When SrReF6 (R-3) is calculated with DD-RSH-CAM, the net moment is 0.38 μB/atom.
When Ca2AuZn3 (Cm) is calculated with PET-OMat-S (machine-learned potential), the lowest optical phonon at the zone centre (negative if imaginary) is 65.47 cm⁻¹.
We ran PBEsol on InB3N2As2 (P3m1) and found that its computed band gap is 0.00 eV.
We ran PBEsol on MgZrCo4 (F-43m, no. 216) and found that its density of states within about 0.2 eV of the Fermi level is 1.253 states/eV per atom, its spin polarisation near the Fermi level is -48.92 %, its shear modulus (Hill average) is 72.25 GPa, its Young's modulus (Hill average) is 189.8 GPa, its elastic constant C11 is 246.7 GPa and its elastic constant C12 is 131.2 GPa.
When Be2SeTe (I-42d, no. 122) (+0.75% equibiaxial strain in (100)) is calculated with HSE06, the computed band gap is 2.94 eV.
We ran HISS on half-Heusler MgCuSb (at the lattice parameters of MgRhSb) and found that its lowest optical phonon at the zone centre (negative if imaginary) is 169.6 cm⁻¹.
We ran MACE-MPA-0 (machine-learned potential) on CoAl2 (Fm-3m) and found that its energy of formation is -0.29 eV/atom.
When Sc2RuNi (Fm-3m) is calculated with SOGGA11, the volume is 16.8 Å³/atom.
We ran r2SCAN on YScGa2N4 (P4/mmm) and found that its volume is 11.6 Å³/atom.
When Cs2LiRhBr6 (P-3m1, no. 164) is calculated with r2SCAN, the energy of formation is -1.56 eV/atom.
When TaIrPtNi (I-4m2, no. 119) is calculated with PBEsol+SOC, the computed band gap is 0.00 eV.
We ran AM05 on Ba2LaNbO6 (C2/m, no. 12) (+2% uniaxial deformation along [100]) and found that its lowest optical phonon at the zone centre (negative if imaginary) is 32.30 cm⁻¹.
When Rb4Na2AsP (P-6m2, no. 187) is calculated with r2SCAN+D3(BJ), the hole mass (harmonic mean over directions) is 1.019 m_e.
When BaY3Pd (Pm-3m, no. 221) is calculated with LDA, the energy of formation is -0.19 eV/atom.
We ran PBEsol on MgCu4Zn2Ga (P4/mmm, no. 123) (remark: without LO-TO splitting) and found that its top optical phonon is 296 cm-1.
When Ir4Cu (I4/m, no. 87) is calculated with SOGGA, the density of states within about 0.4 eV of the Fermi level is 0.910 states/eV per atom.
We ran HSE06 on Zr2TiTe6 (C2/m, no. 12) and found that its computed band gap is 0.00 eV.
We ran DD-RSH-CAM on aluminum arsenate (AlAsO4) (P3121, no. 152) (+0.75% equibiaxial strain in (0001)) and found that its computed band gap is 9.41 eV.
When rutile GeO2 (P42/mnm) (+1.8% shear strain between [001] and [100]) is calculated with PBEsol, the lowest optical phonon at the zone centre (negative if imaginary) is 148.2 cm⁻¹, the mean electronic relative permittivity is 4.467 and the long-wavelength refractive index (mean over directions) is 2.114. In the lab, unstrained GeO2 (P42/mnm) shows an electronic permittivity of 4.4 (along c). In the lab, unstrained GeO2 (tetragonal, rutile, P42/mnm) shows a refractive index of 2.05.
We ran BLYP on TiRhCu (C2/c, no. 15) ((010) biaxial strain, ε∥ = +4.5%, ε⊥ = 0) and found that its density of states within about 0.2 eV of the Fermi level is 0.632 states/eV per atom, its energy relative to the unstrained cell is 59.03 meV/atom and its mean in-plane stress, positive in tension is 12.50 GPa.
When LaAg2Ga2 (I4/mmm) is calculated with revTPSS, the density of states within about 0.2 eV of the Fermi level is 0.548 states/eV per atom.
We ran r2SCAN+D3(BJ) on InAl5As3P3 (P3m1, no. 156) (-1% equibiaxial strain in (0001)) and found that its volume is 21.9 Å³/atom.
When Ta2Al (P63/mmc, no. 194) is calculated with PBEsol, the lattice constant a is 4.614 Å, the lattice constant c is 5.449 Å, the density is 12.86 g/cm³ and the mean distance to the nearest neighbour is 2.684 Å. As measured, Ta2Al (P42/mnm) has a density of 12.774 g/cm³ (X-ray).
When Nb2VIr (Ama2, no. 40) is calculated with HSE06, the energy of formation is -0.53 eV/atom.